Computed values

When Mg10Si3O14(OH)4 [Pnn2] is calculated with r2SCAN meta-GGA, the calculated electronic band gap is 6.09 eV.
When m-gallium telluride is calculated with PBE0, the calculated electronic band gap is 2.60 eV. As measured, it has a band gap of 1.8 eV (layered, 0 K).
We ran DFT (PBEsol) on alpha-BaZn2As2 [Pnma] and found that its calculated electronic band gap is 0.14 eV. In experiments on BaZn2As2 (tetragonal ThCr2Si2-type (beta), I4/mmm), the band gap is 0.23 eV (ceramic, four-probe dc conductivity).
When La4Cu6MnS10 [P-1] is calculated with revPBE, the calculated electronic band gap is 1.34 eV.
When Cs2CdSn3Se8 [P212121] is calculated with r2SCAN0, the calculated electronic band gap is 3.19 eV. As measured, Cs2CdSn3Se8 (P212121) has a band gap of 2.16 eV (orthorhombic).
We ran rev-vdW-DF2 on geikielite (magnesium titanate) and found that its calculated electronic band gap is 3.58 eV. Experiment gives it a band gap of 3.7 eV (geikielite).
When CsCl-type thallium chloride (geometry: r2SCAN-rVV10) is calculated with PBEsol-1/2, the calculated electronic band gap is 3.77 eV. Measurements on it find a band gap of 3.2 eV (cubic).
We ran r2SCAN meta-GGA on K2AgVS4 [Fddd] and found that its calculated electronic band gap is 1.53 eV.